First-principles data

MgVN$_{2}$ in R-3m, antiferromagnetic order between adjacent (0001) planes / HISS (remark: doubtful) / calculated band gap E$_{g}$ 1.78 eV
SiSn in P6$_{3}$mc / HSE06 hybrid DFT / calculated band gap E$_{g}$ 1.03 eV
C4H14Br2CoN2O6 in P21/c, on the lattice of C4H14Cl2CoN2O6 / HISS / calculated band gap E$_{g}$ 5.82 eV
mu-Nb$_{7}$Co$_{6}$, uniaxial strain ∥ [1-100]: +2% / DFT-LDA / calculated band gap E$_{g}$ 0.00 eV
Ba$_{3}$As$_{2}$S$_{8}$ in P-3m1, (0001)-plane biaxial strain: -0.75% / r2SCAN meta-GGA / calculated band gap E$_{g}$ 1.54 eV
4H-germanium, uniaxial strain ∥ [0001]: +2% / HSEsol / calculated band gap E$_{g}$ 0.48 eV
NaBa$_{2}$O$_{6}$At in Fm-3m, uniaxial strain ∥ [001]: -3.6% / DSH / calculated band gap E$_{g}$ 4.50 eV
In$_{2}$Al$_{4}$As$_{5}$Sb in P3m1 / HSE06 hybrid DFT / calculated band gap E$_{g}$ 1.13 eV
C26H12Br4GaS14 in P21/m, -0.8% biaxial strain in the (001) plane / HSE06+D3(BJ) / calculated band gap E$_{g}$ 0.00 eV
Ba2LaRuO6 in P-1 / M05-2X / calculated band gap E$_{g}$ 5.83 eV
La$_{2}$Ni$_{2}$O$_{5}$ in Pbam / GGA-PBEsol / calculated band gap E$_{g}$ 0.00 eV
Mo$_{2}$AsP in Pmm2 / DFT-LDA / calculated band gap E$_{g}$ 0.00 eV
C$_{6}$Cl$_{4}$F$_{8}$N$_{2}$O$_{6}$ in P-1 / HSE06+D3(BJ) / calculated band gap E$_{g}$ 5.71 eV
Mg$_{3}$Zn$_{3}$Se$_{4}$Te$_{2}$ in P3m1 / HSE06 hybrid DFT / calculated band gap E$_{g}$ 1.68 eV
Ca2MgHg4Ga3 in P-4m2, on the lattice of Ca2MgAu4Ga3 / HSE12+SOC / calculated band gap E$_{g}$ 0.00 eV
NbTiMoS$_{6}$ in P3m1 / MS-PBEl / calculated band gap E$_{g}$ 0.00 eV
Hf$_{4}$PtGa in I422 / rSCAN / calculated band gap E$_{g}$ 0.00 eV
ScPb$_{2}$TaO$_{6}$ in P2$_{1}$/c, pressure: 6 GPa / r2SCAN meta-GGA / calculated band gap E$_{g}$ 3.06 eV
Bi2Te3 in Fdd2, +1% biaxial strain in the (100) plane / HSE06 hybrid DFT / calculated band gap E$_{g}$ 0.66 eV [lab value: unstrained Bi2Te3 (R-3m): band gap = 0.15 eV (0 K)]
Ga$_{4}$AlBAs$_{6}$ in P3m1, (11-20)-plane biaxial strain: -2% / r2SCAN0 / calculated band gap E$_{g}$ 1.45 eV
Ni4SiGe3 in Pm, +1.5% biaxial strain in the (010) plane / GGA-PBEsol / calculated band gap E$_{g}$ 0.00 eV
K$_{2}$AgLaCl$_{6}$ in Fm-3m / GGA-PBEsol / calculated band gap E$_{g}$ 3.10 eV
strontium pyrotantalate in Cmc2$_{1}$, uniaxial strain ∥ [010]: +1.5% / r2SCAN meta-GGA / calculated band gap E$_{g}$ 3.40 eV [lab value: unstrained Sr2Ta2O7 (Cmcm): band gap = 4.6 eV]
C$_{12}$H$_{9}$NOS$_{2}$ in P2$_{1}$/c, pressure: 2 GPa / HSE06+D3 / calculated band gap E$_{g}$ 3.36 eV